DFT results

RPBE gives alpha-Bi₂O₃ a volume of 19 Å³ per atom. When it is measured, the volume is 16.51 Å³/atom (diffraction). GGA-PBEsol predicts that NaI [Fm-3m] has a volume of 33 Å³ per atom. Experiment gives it a volume of 33.90 Å³/atom (diffraction). HSEsol gives zinc-blende CuI a computed least direct gap of 2.58 eV. Experiment gives it a band gap of 3.0 eV (approximate). rVV10 gives cubic GdB₆ [Pm3̄m] an isotropic shear modulus of 98.4 GPa, an isotropic Young's modulus of 247 GPa, an isotropic Poisson's ratio of 0.256, an elastic constant C11 of 459 GPa, an elastic constant C12 of 24.3 GPa and an elastic constant C13 of 24.3 GPa. In experiments on GdB6 (Pm-3m), the Young's modulus is 209 GPa (polycrystal, 96.7% dense), the C11 is 467 GPa (single crystal, 200 K, ultrasonic) and the C12 is 51 GPa (single crystal, 200 K, ultrasonic).